Calculated properties

We ran PBEsol on AgAu3Sc2 [P4mm] and found that its bulk elastic modulus is 129 GPa.

We ran HSE06 on Ge5Sb3 [Pm-3m] and found that its computed energy gap is 0.00 eV.

When orthorhombic BaSi2 (+0.5% [001] uniaxial strain) is calculated with PBEsol (remark: without LO-TO splitting), the highest Γ-point phonon frequency is 486 1/cm. In the lab, BaSi2 (orthorhombic, Pnma) shows a highest zone-centre phonon of 486 cm⁻¹ (film, Raman microscopy).

We ran r2SCAN on CuAgCoTi [P4mm] and found that its density of states N(E) averaged over approximately EF ± 0.2 eV is 0.856 states/eV per atom, its mean Fermi speed is 2.437 10⁵ m/s, its direction-averaged ωp is 3.769 eV, its ωp (basal plane) is 3.907 eV, its ωp ∥ c is 3.477 eV and its orientationally averaged ρλ figure of merit is 10.94 10⁻¹⁶ Ω m².

When AlN [F-43m] is calculated with MEAM (force field), the volume is 10.4 Å^3/atom. Measurements on AlN (P63mc) find a volume of 10.43 Å³/atom (diffraction).

When VCrRu2 [P4/mmm] is calculated with r2SCAN, the magnetization M is 0.74 μ_B/atom.

We ran PET-OMat-S (machine-learned potential) on GaCd3In2Zn2Sr2 [C2] (remark: without LO-TO splitting) and found that its highest Γ-point phonon frequency is 173 1/cm.

When GaBa2SbO6 [Fm-3m] is calculated with PBEsol, the wavenumber of the lowest-lying optical phonon at the Brillouin zone centre (negative if imaginary) is 115.7 1/cm.